Simulation summary

| Compound | Space group | System | Functional | Result | experimental value |
|---|---|---|---|---|---|
| C3N3Cl3 | C2/c | (20-1) surface | r²SCAN+D4 | γ_surf 0.14 J/m² | - |
| Mg3NiO4 | #166 | start: r²SCAN+U | G0W0 from r²SCAN+U | G0W0 band gap starting from r2SCAN+U 5.96 eV; minimum spin-conserving direct band gap (G0W0 on r2SCAN+U) 6.10 eV; conduction band edge spin splitting (G0W0 on r2SCAN+U) 0.16 eV; valence band edge spin splitting (G0W0 on r2SCAN+U) 0.07 eV | - |
| cubic BaF2 | #225 | - | r²SCAN+U | average volume per atom 19.8 Å^3/atom | volume = 19.86 Å³/atom (diffraction) |
| ordered Hg0.5Cd0.5Te0.5S0.5 | #160 | - | r²SCAN+rVV10 | magnetization M 0.00 μB/atom | - |
| MnRh4Ge2(11-20) surface | #166 | - | r2SCAN | E_vac − E_F 4.61 eV | - |
| TlFeF6 | #148 | - | r²SCAN+U | shear modulus G 22 GPa; Young's modulus E 52 GPa | - |
| CrGa4 | Pnnm | (110) surface | r2SCAN | E_vac − E_F 4.37 eV | - |
| Ti3GeO8 | C222 | - | r²SCAN+U | average volume per atom 11.2 Å^3/atom | - |
| Ba2Ti3O8 | #15 | - | r²SCAN+U | calculated E_g^dir 3.82 eV | - |
| MgBe2Se3 | #9 | - | r²SCAN+rVV10 | average volume per atom 19.8 Å^3/atom | - |
| ZrB | #166 | - | the RPA on the volume (on r²SCAN's orbitals) | equilibrium volume V_0 within the random phase approximation (RPA) 13.71 Å^3/atom | - |
| claudetite I (As2O3) | - | - | G0W0 from r²SCAN (with r²SCAN's spin-orbit coupling added) | calculated minimum direct band gap (G0W0+SOC) 6.16 eV; lowest direct bandgap relative to the fundamental bandgap (one-shot GW with spin-orbit interaction) 0.16 eV | - |